Q: What does DFT (PBEsol) give for AgSnGaF6 in P312 (-3% biaxial strain in the (11-20) plane) (remark: without LO-TO splitting)?
A: The highest phonon wavenumber at q = 0 (without LO–TO splitting) is 496 1/cm.

Task: estimate the PET-MAD-S 1.6 (machine-learned potential) result for SiC in No. 44 (at 15 GPa) (remark: without LO-TO splitting).
Answer: highest phonon wavenumber at q = 0 (without LO–TO splitting) 991 1/cm
Experimentally, SiC (3-layer polytype, F-43m) at ambient pressure has a highest zone-centre phonon of 795 cm⁻¹ (Raman).

Q: What does hybrid DFT (HSE06) give for AlNiP in No. 129 (remark: without LO-TO splitting)?
A: The highest phonon wavenumber at q = 0 (without LO–TO splitting) is 468 1/cm.

Q: What does SevenNet-0 (machine-learned potential) give for BaClBr in No. 166 (remark: without LO-TO splitting)?
A: The highest phonon wavenumber at q = 0 (without LO–TO splitting) is 140 1/cm.

Q: What does DFT (PBEsol) give for SrHfPd2Al in No. 119 (remark: without LO-TO splitting)?
A: The highest phonon wavenumber at q = 0 (without LO–TO splitting) is 274 1/cm.

Task: estimate the DFT (PBEsol) result for Mg2Cd3O5 in No. 139 (remark: without LO-TO splitting).
Answer: highest phonon wavenumber at q = 0 (without LO–TO splitting) 572 1/cm

Task: estimate the HSEsol result for YTa2Rh3 in No. 123 (remark: without LO-TO splitting).
Answer: highest phonon wavenumber at q = 0 (without LO–TO splitting) 186 1/cm

Q: What does DFT (r2SCAN) give for Cu2GaAl in No. 12 (remark: without LO-TO splitting)?
A: The highest phonon wavenumber at q = 0 (without LO–TO splitting) is 303 1/cm.

Q: What does DFT (PBEsol) give for MgCdS2 in No. 115 (remark: without LO-TO splitting)?
A: The highest phonon wavenumber at q = 0 (without LO–TO splitting) is 364 1/cm.

Task: estimate the DFT (r2SCAN) result for CdS in No. 160 (remark: without LO-TO splitting).
Answer: highest phonon wavenumber at q = 0 (without LO–TO splitting) 296 1/cm
Experimentally, CdS (F-43m) has a highest zone-centre phonon of 246 cm⁻¹ (film, 4.1 nm, 100 K, in situ resonant Raman).

Task: estimate the DFT (PBEsol) result for AlPO2S2 in No. 1 (remark: without LO-TO splitting).
Answer: highest phonon wavenumber at q = 0 (without LO–TO splitting) 1025 1/cm

Q: What does HSE06+D3 give for H4GeNCl3 in No. 146 (at 2 GPa) (remark: without LO-TO splitting)?
A: The highest phonon wavenumber at q = 0 (without LO–TO splitting) is 3447 1/cm.